[PBEsol] NaBaSrO6I (R3): elastic stiffness constant C33 = 94.49 GPa, elastic stiffness constant C44 = 18.68 GPa, Poisson's ratio ν_H in the Hill approximation = 0.297, longitudinal sound speed in the polycrystalline material = 4.232 km s⁻¹, polycrystalline shear wave velocity = 2.274 km s⁻¹, Debye temperature from elastic constants = 289.9 K
[r2SCAN+rVV10] PtNiCuAl3 (P3m1), -2.4% uniaxial strain along [1-100] (remark: doubtful): strain-induced change in total energy = 3.885 meV/atom
[PET-OMat-S (machine-learned potential)] ScPtCd (I4mm): heat of formation = -0.8 eV per atom
[r2SCAN] beta-Ag2CdI4 (I-42m): V/N = 39 Å³ per atom
[r2SCAN] ZnIn2SeS3 (Cm) (remark: without LO-TO splitting): highest-frequency Γ mode without LO–TO splitting = 331 cm^-1
[LDA] CdAl2S4 (R-3m): calculated E_g = 1.2 eV [experimental value: CdAl2S4 (tetragonal, I-4): band gap = 4.2 eV (approximate)]
[LAK] TiPt2Ag (I4/mmm): V/N = 16 Å³ per atom
[HSE06] Cr2Mn (Cmcm): D(E) averaged from about 0.2 eV below to about 0.2 eV above E_F = 0.688 states/eV per atom
[HISS] TiOs2Sn (Fm-3m): calculated E_g = 1.0 eV
[WC] RbKLiBi (P2_1/m): calculated E_g = 0.5 eV
[PBEsol] Ba2AuO3 (Immm): Debye temperature from elastic constants = 277.1 K
[r2SCAN+rVV10] RhAl5 (P4/mmm) (remark: doubtful): ab-plane unscreened plasma frequency = 7.239 eV
[PBEsol] ordered SnSe0.5S0.5 (Cm): ρ_calc = 4.786 g/cm^3, mean nearest-neighbour distance = 2.640 Å, a = 15.87 Å, unit cell dimension b = 3.813 Å, lattice parameter c = 11.24 Å, conventional unit-cell parameter β = 134.7 deg
[rSCAN] CaAl2C2 (P-3m1), biaxial ε_∥ = -2.4%, (0001) plane: calculated direct band gap = 2.185 eV
[SOGGA] AlB2-type HfB2 (P6/mmm), +2% uniaxial strain along [1-100] (remark: without LO-TO splitting): highest-frequency Γ mode without LO–TO splitting = 823 cm^-1
[r2SCAN] Al3AsSb2 (I-4m2), -1.5% uniaxial deformation along [001]: average lateral strain = 0.491 %
[r2SCAN] RbZnInBr6 (P312): V/N = 35 Å³ per atom
[r2SCAN] AsNO (I2_12_12_1): arithmetic mean of the Voigt and Reuss shear moduli = 30.03 GPa, Hill Young's modulus E_H = 73.66 GPa, Poisson's ratio ν_H in the Hill approximation = 0.227, longitudinal sound speed in the polycrystalline material = 4.660 km s⁻¹, polycrystalline shear wave velocity = 2.771 km s⁻¹
[PET-OMat-S (machine-learned potential)] InGaAlBSb4 (Pm): arithmetic mean of the Voigt and Reuss shear moduli = 25.62 GPa, Hill Young's modulus E_H = 65.61 GPa, highest zone-center phonon frequency of the computed cell = 468.7 cm^-1, enthalpy of mixing ΔH_mix from the Amm2 end members InGaAl2Sb4 and InGaB2Sb4 = 29.78 meV/atom, Poisson's ratio ν_H in the Hill approximation = 0.281, empirically estimated Vickers hardness = 3.868 GPa
[r2SCAN] CsRb2KH4 (Cmmm): V/N = 27 Å³ per atom
[HISS+SOC] W2Nb (Cmcm), +2.4% biaxial strain parallel to (100), zero out-of-plane strain: D(E) averaged from about 0.2 eV below to about 0.2 eV above E_F = 0.371 states/eV per atom, strain-induced change in total energy = 35.37 meV/atom, avg. in-plane stress (+ = tension) = 13.74 GPa
[LDA] Te2Se (P63mc), +3% uniaxial strain along [1-100]: softest optical mode frequency at q = 0 (negative if unstable) = 26.94 cm^-1
[r2SCAN] ordered Cd0.2Hg0.4Zn0.4S (Imm2): V/N = 23 Å³ per atom
[HSE06] Ti3NbCN3 (P4mm): V/N = 10 Å³ per atom
[PET-OMat-S (machine-learned potential)] ordered Cd0.4Zn0.6S0.8Se0.2 (Imm2): softest optical mode frequency at q = 0 (negative if unstable) = 44.03 cm^-1, mean phonon thermal conductivity κ_ph at a temperature of 300 K = 8.044 W/m-K, average lattice thermal conductivity of the isotopically pure crystal at room temperature = 8.296 W/m-K
[MACE-MPA-0 (machine-learned potential)] InGa4AlSb6 (P3m1), -1.5% uniaxial deformation along [11-20]: softest optical mode frequency at q = 0 (negative if unstable) = 26.66 cm^-1
[HSE06+D3] SiSe2 (C2/c): V/N = 30 Å³ per atom [experimental value: SiSe2 (Ibam): volume = 28.25 Å³/atom (diffraction)]
[HISS] ZnCuP2O7 (P1): net magnetization = 0.1 μB per atom
[r2SCAN] SrYIr4 (F-43m): heat of formation = -0.6 eV per atom
[r2SCAN] Be3SO2 (Cmc2_1): highest zone-center phonon frequency of the computed cell = 762.7 cm^-1, enthalpy of mixing ΔH_mix from the P63mc end members BeO and BeS = 216.3 meV/atom
[r2SCAN] BeZn3Te4 (P-43m): softest optical mode frequency at q = 0 (negative if unstable) = 60.07 cm^-1, average high-frequency dielectric constant = 7.578, zero-frequency electronic refractive index (directional average) = 2.753, n_e − n_o = 0.000
[HSEsol] Pd3In (Pm-3m), -1.6% uniaxial deformation along [110]: V/N = 15 Å³ per atom